Compound	Space group	Case	Functional	Result	measured
antiperovskite Sc$_{3}$SnC	-	-	PBEsol	unit-cell edge length a 4.484 Å; calculated density 4.891 g/cm^3; mean NN distance 2.428 Å	a = 4.516 Å (cubic antiperovskite)
orthorhombic AuSn$_{8}$Sb	#21	P = 2 GPa	r2SCAN	unit-cell edge length a 6.436 Å; cell length b 12.32 Å; cell parameter along the c axis 6.704 Å; calculated density 7.926 g/cm^3; mean NN distance 2.910 Å; shortest Sb–neighbor distance in the first coordination shell 3.109 Å	-
hexagonal Ag$_{3}$Cd	#194	uniaxial [0001] strain of -0.75%	PBEsol	unit-cell edge length a 5.815 Å; cell parameter along the c axis 4.718 Å; calculated density 10.48 g/cm^3; mean NN distance 2.888 Å; shortest Cd–neighbor distance in the first coordination shell 2.904 Å; longest Cd–X distance (X = first-shell neighbor) 2.908 Å	-
ScCr2Ge2	P2/c	-	PBE	unit-cell edge length a 5.267 Å; cell length b 7.853 Å; cell parameter along the c axis 7.619 Å; angle between the a and c axes of the conventional cell 90.30 deg	-
monoclinic ordered W$_{0.6}$Mo$_{0.4}$	#12	-	PBEsol	unit-cell edge length a 9.952 Å; cell length b 3.144 Å; cell parameter along the c axis 7.037 Å; calculated density 15.86 g/cm^3; mean NN distance 2.722 Å; angle between the a and c axes of the conventional cell 135.0 deg	-
Mg5Cd2O7	I4/mmm	-3% biaxial strain in the (001) plane	PBE	unit-cell edge length a 3.063 Å; cell parameter along the c axis 31.95 Å; calculated density 5.079 g/cm^3; mean NN distance 2.123 Å; shortest Cd–neighbor distance in the first coordination shell 2.166 Å; longest Cd–X distance (X = first-shell neighbor) 2.433 Å	-
rhombohedral KTaS$_{3}$	#160	P = 2 GPa	r2SCAN	unit-cell edge length a 6.810 Å; cell parameter along the c axis 8.474 Å; calculated density 4.628 g/cm^3; mean NN distance 2.495 Å	-
rock-salt AgBr	Fm-3m	-	PBEsol	unit-cell edge length a 5.669 Å; calculated density 6.847 g/cm^3; mean NN distance 2.834 Å	a = 5.767 Å (rock salt), density 6.473 g/cm³ (rock-salt)
orthorhombic ordered In$_{0.5}$Al$_{0.5}$Sb	#25	-	PBE	unit-cell edge length a 5.627 Å; cell length b 5.804 Å; cell parameter along the c axis 3.191 Å; calculated density 6.141 g/cm^3; mean NN distance 2.953 Å	-
AgBiPCl	Pmn21	+0.75% uniaxial strain along [100]	PBE+D3(BJ)	unit-cell edge length a 4.098 Å; cell length b 10.69 Å; cell parameter along the c axis 4.240 Å; calculated density 6.854 g/cm^3; mean NN distance 2.554 Å; shortest Bi–neighbor distance in the first coordination shell 2.720 Å	-
tetragonal KLaTi$_{2}$O$_{6}$	#121	-	PBEsol	unit-cell edge length a 5.463 Å; cell parameter along the c axis 7.843 Å; calculated density 5.246 g/cm^3; mean NN distance 2.078 Å; shortest La–neighbor distance in the first coordination shell 2.488 Å; longest La–X distance (X = first-shell neighbor) 3.022 Å	-
rhombohedral Y$_{2}$ZnO$_{4}$	#160	-	PBE	unit-cell edge length a 3.658 Å; cell parameter along the c axis 26.74 Å; calculated density 4.939 g/cm^3; mean NN distance 2.120 Å; shortest Y–neighbor distance in the first coordination shell 2.114 Å; longest Y–X distance (X = first-shell neighbor) 2.376 Å	-
FeSb	Cmcm	-	PBEsol	unit-cell edge length a 3.965 Å; cell length b 6.812 Å; cell parameter along the c axis 4.978 Å; calculated density 8.774 g/cm^3; mean NN distance 2.542 Å; shortest Fe–neighbor distance in the first coordination shell 2.489 Å	FeSb (hexagonal, P63/mmc): density 8.05 g/cm³ (X-ray diffraction)
orthorhombic TiHf$_{2}$NbSi$_{4}$	#47	+0.8% (100) biaxial strain	PBEsol	unit-cell edge length a 3.683 Å; cell length b 4.575 Å; cell parameter along the c axis 7.610 Å; calculated density 7.901 g/cm^3; mean NN distance 2.621 Å; shortest Si–neighbor distance in the first coordination shell 2.580 Å	-
rock-salt barium selenide	#225	-	r2SCAN	unit-cell edge length a 6.645 Å; calculated density 4.896 g/cm^3; mean NN distance 3.323 Å	a = 6.59 Å (rock salt), density 5.02 g/cm³ (B1)
Fe3Co5	Pm	-	PBEsol	unit-cell edge length a 4.013 Å; cell length b 2.718 Å; cell parameter along the c axis 7.907 Å; calculated density 8.916 g/cm^3; mean NN distance 2.396 Å; angle between the a and c axes of the conventional cell 93.56 deg	-
orthorhombic LiBiI$_{4}$	#74	+1% (001) biaxial strain	r2SCAN	unit-cell edge length a 8.718 Å; cell length b 8.935 Å; cell parameter along the c axis 12.20 Å; calculated density 5.058 g/cm^3; mean NN distance 3.048 Å; shortest Bi–neighbor distance in the first coordination shell 3.064 Å	-
La2TiNiO6	P4/mmm	-	PBEsol	unit-cell edge length a 3.871 Å; cell parameter along the c axis 7.688 Å; calculated density 6.923 g/cm^3; mean NN distance 2.063 Å	-
monoclinic TaSi$_{3}$C$_{4}$	#8	+1% (100) biaxial strain	PBE	unit-cell edge length a 9.694 Å; cell length b 2.616 Å; cell parameter along the c axis 7.238 Å; calculated density 5.940 g/cm^3; mean NN distance 1.796 Å; shortest Ta–neighbor distance in the first coordination shell 2.168 Å	-
InAl3P4	Pm	-	PBEsol	unit-cell edge length a 6.456 Å; cell length b 3.928 Å; cell parameter along the c axis 6.806 Å; calculated density 3.075 g/cm^3; mean NN distance 2.382 Å; angle between the a and c axes of the conventional cell 90.07 deg	-
cubic Tb$_{3}$Ni$_{6}$Ga$_{2}$	#229	-	PBE	unit-cell edge length a 8.899 Å	a = 8.894 Å (Ce3Ni6Si2 type)
tetragonal ordered Ta$_{0.8}$Nb$_{0.2}$C	#139	P = 4 GPa	PBE	unit-cell edge length a 3.153 Å; cell parameter along the c axis 22.29 Å; calculated density 13.14 g/cm^3; mean NN distance 2.222 Å; shortest Nb–neighbor distance in the first coordination shell 2.229 Å; longest Nb–X distance (X = first-shell neighbor) 2.239 Å	-
Na3ScAs2	Cmmm	at 4 GPa	PBEsol	unit-cell edge length a 8.233 Å; cell length b 10.79 Å; cell parameter along the c axis 3.501 Å; calculated density 2.816 g/cm^3; mean NN distance 2.669 Å; shortest Na–neighbor distance in the first coordination shell 2.701 Å	-
rock-salt magnesium sulfide	-	-	PBEsol	unit-cell edge length a 5.178 Å; calculated density 2.696 g/cm^3; mean NN distance 2.589 Å; minimum Mg–neighbor distance d$_{min}$ 2.589 Å	a = 5.2 Å (cubic, 298 K), density 2.68 g/cm³ (cubic, 298 K)
monoclinic AuAgTe$_{4}$	#13	-1.5% (100) biaxial strain	PBEsol	unit-cell edge length a 8.918 Å; cell length b 4.301 Å; cell parameter along the c axis 9.953 Å; calculated density 8.542 g/cm^3; mean NN distance 2.702 Å; shortest Ag–neighbor distance in the first coordination shell 2.734 Å	AuAgTe4 (P2/c): b = 4.478 Å (X-ray structure refinement, on the paper's own axes); unstrained AuAgTe4 (sylvanite, P2/c): density 8 g/cm³
rhombohedral GaScAl$_{2}$O$_{6}$	#146	-1% (0001) biaxial strain	PBEsol	unit-cell edge length a 4.929 Å; cell parameter along the c axis 13.34 Å; calculated density 4.697 g/cm^3; mean NN distance 1.889 Å; shortest Al–neighbor distance in the first coordination shell 1.857 Å; longest Al–X distance (X = first-shell neighbor) 1.972 Å	-
wurtzite ZnS	P63mc	+2.4% biaxial strain in the (0001) plane	PBE	unit-cell edge length a 3.939 Å; cell parameter along the c axis 6.224 Å; calculated density 3.870 g/cm^3; mean NN distance 2.369 Å; shortest Zn–neighbor distance in the first coordination shell 2.369 Å; longest Zn–X distance (X = first-shell neighbor) 2.392 Å	unstrained ZnS (wurtzite 2H, P63mc): a = 3.82, c = 6.26 Å (synthetic), density 4.09 g/cm³ (X-ray density)
ZrO2	P42/nmc	-0.5% uniaxial strain along [001]	PBE	unit-cell edge length a 3.613 Å; cell parameter along the c axis 5.240 Å; calculated density 5.984 g/cm^3; mean NN distance 2.073 Å; shortest O–neighbor distance in the first coordination shell 2.073 Å; longest O–X distance (X = first-shell neighbor) 2.073 Å	unstrained ZrO2 (P42/nmc): a = 3.596, c = 5.177 Å (diffraction); unstrained ZrO2 (tetragonal, P42/nmc): density 6.1 g/cm³ (theoretical density)
MnNi4Co5	P3m1	-1.5% uniaxial strain along [1-100]	PBEsol	unit-cell edge length a 2.427 Å; cell parameter along the c axis 19.91 Å; calculated density 9.455 g/cm^3; mean NN distance 2.415 Å; shortest Co–neighbor distance in the first coordination shell 2.368 Å; longest Co–X distance (X = first-shell neighbor) 2.466 Å	-
monoclinic ordered ZnS$_{0.5}$Se$_{0.5}$	#8	-0.5% (100) biaxial strain	PBEsol	unit-cell edge length a 12.92 Å; cell length b 3.865 Å; cell parameter along the c axis 6.696 Å; calculated density 4.877 g/cm^3; mean NN distance 2.344 Å; shortest Zn–neighbor distance in the first coordination shell 2.310 Å	-
monoclinic PtNiGeSi	#11	uniaxial [100] strain of +2%	PBE	unit-cell edge length a 5.484 Å; cell length b 3.539 Å; cell parameter along the c axis 6.064 Å; calculated density 10.00 g/cm^3; mean NN distance 2.391 Å; shortest Ge–neighbor distance in the first coordination shell 2.385 Å	-
orthorhombic VMo$_{2}$Si$_{6}$	#69	-1.5% (100) biaxial strain	PBE	unit-cell edge length a 4.546 Å; cell length b 7.737 Å; cell parameter along the c axis 13.34 Å; calculated density 5.823 g/cm^3; mean NN distance 2.550 Å; shortest V–neighbor distance in the first coordination shell 2.540 Å	-